Simulation summary

r2SCAN meta-GGA gives HfAl2BaO6 (P4/mmm) a harmonic average of the effective mass of holes over crystal directions of 2.012 mₑ.
GGA-PBE predicts that 6H-ZnS (P63mc) (-4.5% biaxial strain in the (0001) plane, other dimensions held) has a m_e* of 0.19 mₑ. Measurements on unstrained ZnS (F-43m) find an electron mass of 0.2 m_e (infrared cyclotron resonance in pulsed fields).
MACE-MPA-0+D3(BJ) (machine-learned potential) predicts that ordered Ga0.4Al0.6P0.4As0.6 (Cm) has an average volume per atom of 21.7 Å3/atom.
GLLB-SC gives ordered Hf0.5Zr0.5SiO4 (Amm2) (1.5 GPa) a m_e* of 0.44 mₑ.
r2SCAN meta-GGA gives Al2Ge2O5 (P-3m1) (with the lattice vectors of Sc2Ge2O5) a m_e* of 0.29 mₑ.
GGA-PBE gives Heusler Zn2AgAu an average DOS within approximately ±0.2 eV of the Fermi level of 0.235 states/eV per atom and a mean Fermi speed of 14.33 10⁵ m/s.
HSE06 hybrid DFT predicts that ordered CdSe0.5Te0.5 (P3m1) has a calculated min. direct gap of 0.693 eV.
rigid-ion Morse (force field) gives ordered Ba0.8Ca0.2ZrO3 (Cmmm) (+1% uniaxial deformation along [001]) an average volume per atom of 14.7 Å3/atom.
DFT-LDA gives YScInN3 (I4mm) a harmonic average of the effective mass of holes over crystal directions of 0.379 mₑ.
rVV10 gives InYP2 (P4/mmm) an average volume per atom of 23.0 Å3/atom.
PET-OMat-S (machine-learned potential) predicts that PtLa2Si6 (Amm2) (-2.4% (001) biaxial strain, out-of-plane dimension fixed) has a total energy per atom referenced to zero strain of 15.08 meV per atom and an average of the two in-plane principal stresses (tension taken as positive) of -5.186 GPa.
GGA-PBEsol gives YNbO4 (P-4m2) (at 8 GPa) a dilatation ΔV/V of -3.982 %.
TASK gives NaLiS2 (P3m1) (+0.5% biaxial strain in the (0001) plane) a calculated VBM–CBM gap of 2.14 eV.
MACE-MPA-0 (machine-learned potential) predicts that indium(III) arsenate (P3121) has a formation enthalpy of -1.50 eV/atom. In experiments on InAsO4 (phase not stated), the formation enthalpy is -233.8 kcal/mol (298 K).
r2SCAN+D3(BJ) predicts that Bi2O3 (Fd-3m) has a density of 8.848 g cm⁻³, an average distance from each atom to its closest neighbor of 2.117 Å, a unit-cell parameter a of 11.19 Å and a mean bond length between the Bi site and its 3 nearest neighbours of 2.117 Å. When Bi2O3 (α (bismite), P21/c) is measured, the density is 9.37 g/cm³ (calculated from unit cell, X-ray density).
r2SCAN meta-GGA predicts that SnAuCuPd (Pmm2) ((100)-plane biaxial strain: -2.4%) has an average DOS within approximately ±0.2 eV of the Fermi level of 0.330 states/eV per atom, a total energy per atom referenced to zero strain of 9.767 meV per atom and an average of the two in-plane principal stresses (tension taken as positive) of -3.859 GPa.